Calculated properties

1. PtAsCu6 (Fm-3m): r²SCAN frequency of the lowest Γ-point optical mode (negative values denote imaginary frequencies) 86.58 cm-1
2. HfPd5 (F-43m), at 10 GPa: GGA-PBE a-axis lattice constant 7.212 Å, ρ_calc 12.58 g/cm3, average distance from each atom to its closest neighbor 2.693 Å, shortest Hf–neighbor distance in the first coordination shell 2.991 Å, longest Hf bond length in the first coordination shell 3.123 Å, volumetric strain -5.039 %
3. ScAlO3 (R32), -1.2% uniaxial strain along [0001]: GGA-PBE V/N 10.3 Å^3/atom; vs measured: unstrained ScAlO3 (Pnma): volume = 9.30 Å³/atom (283 K, diffraction)
4. In2Ga2P3Sb (Cmm2): PET-OMAD-S (machine-learned potential) V/N 24.7 Å^3/atom
5. orthorhombic ZnGeN2 (Pna21), +2.4% biaxial strain in the (010) plane: GGA-PBE a-axis lattice constant 5.643 Å, unit cell dimension b 6.404 Å, lattice parameter c 5.375 Å, ρ_calc 5.677 g/cm3, average distance from each atom to its closest neighbor 1.933 Å, shortest N–neighbor distance in the first coordination shell 1.885 Å; vs measured: ZnGeN2 (Pna21): a = 5.467, b = 6.446, c = 5.191 Å (powder XRD, on the paper's own axes)
6. HfSnSe3Te (Cm): PBE+D3(BJ) a-axis lattice constant 14.18 Å, unit cell dimension b 3.741 Å, lattice parameter c 6.896 Å, ρ_calc 6.832 g/cm3, average distance from each atom to its closest neighbor 2.720 Å, β angle of the conventional unit cell 118.4 °
7. TaVN2 (P-6m2), +2% biaxial strain in the (0001) plane: r²SCAN V/N 10.1 Å^3/atom
8. WMo2ReS8 (P3m1), +1% biaxial strain in the (0001) plane: PBE+D3(BJ) net magnetization 0.04 μ_B/atom